Computed values

Crystal; Symmetry; Case; expt.; Method; E_form [eV atom⁻¹]
CuNi; P4/nmm; -; -; PET-OMat-S (machine-learned potential); 0.01
orthorhombic TlAgTe; No. 62; -; formation enthalpy -62.8 kJ/mol (298 K, EMF); PBEsol; -0.17
NbNi4Sn; F-43m; -; -; PET-OMat-S (machine-learned potential); -0.17
MgCd2Zn2O5; C2/m; -; -; PBE; -1.41
niobium diselenide; -; 2D slab; -; PBE; -0.86
rhombohedral PtMn3CaO6; No. 167; -; -; PBE+U; -1.83
rhombohedral RuNi; No. 166; -; -; r²SCAN; 0.20
monoclinic SnGeSi10; No. 8; -; -; MACE-MPA-0 (machine-learned potential); 0.05
trigonal Sn2AuPd; No. 164; -; -; PBE; -0.35
TaWN2; Amm2; -; -; PBEsol; -0.83
tetragonal SnPb4Se5; No. 139; -; -; PBEsol; -0.58
tetragonal ordered Zr0.5Hf0.5O2; No. 115; -; -; r²SCAN; -3.74
trigonal WHfN2; No. 164; -; -; PBEsol; -0.99
orthorhombic ordered AlTe0.5Se0.5; No. 69; -; -; MACE-MPA-0 (machine-learned potential); -0.29
hexagonal lutetium monosulfide; No. 194; -; LuS (Fm-3m): formation enthalpy -416.6 kJ/mol, or -2.159 eV/atom (powder, 298 K, Knudsen effusion mass spectrometry with Gibbs-Duhem integration); PBE; -1.77
orthorhombic Ti3CN2; No. 71; -; -; r²SCAN; -1.70